First-principles data

crystal	space group	case	method	remark	Debye temperature from elastic wave velocities [K]	lab value
zinc oxide ZnO	-	-	PBE	-	397.8	Debye temperature 414 K (calorimetric, T→0 limit from published cryogenic heat capacities)
scandium gallium aluminum oxide Sc2GaAlO6	P-6m2	-	PBEsol	-	700.1	-
bcc Fe	Im-3m	-	PBE	-	482.4	Debye temperature 453 K (calorimetric, fitted to heat capacity curve)
cinnabar HgTe	-	-	PBEsol	-	138.5	HgTe (F-43m): Debye temperature 141.5 K
C1 N1 Ti2	P4/mmm	lattice parameters set to Zr2CN values	PBE	-	627.0	-
hafnium zirconium nitride HfZrN2	P4/mmm	lattice parameters set to HfTiN2 values	PBE	-	629.5	-
Al4 As1 P3	Amm2	-	GFN1-xTB (tight binding)	-	436.4	-
Pb2MgSeTe2	P-3m1	-	PBE	-	192.5	-
barium strontium zirconium oxide BaSrZr2O6	Pmm2	-	PBEsol	-	509.0	-
thorium indium carbide ThIn4C4	I4/m	-	r2SCAN	-	323.7	-
NdNiO3	Pm-3m	-	PET-OMat-S (machine-learned potential)	not the ground state	523.1	-
MnTe	Cmc21	-	PBEsol	-	143.0	MnTe (hexagonal, P63/mmc): Debye temperature 160 K
gallium aluminum arsenide Ga2AlAs3	P3m1	-	PBE	-	341.9	-
dhcp Al	P63/mmc	P63/mmc starting geometry	PBE+D3(BJ)-ATM	-	460.9	Al (Fm-3m): Debye temperature 408 K (single crystal, from elastic constants, from literature single-crystal elastic constants)
chromium nitride CrN	I4/mmm	-	PBEsol	-	762.9	-
intermetallic MoRu2Al	Fm-3m	-	PBE	-	414.1	-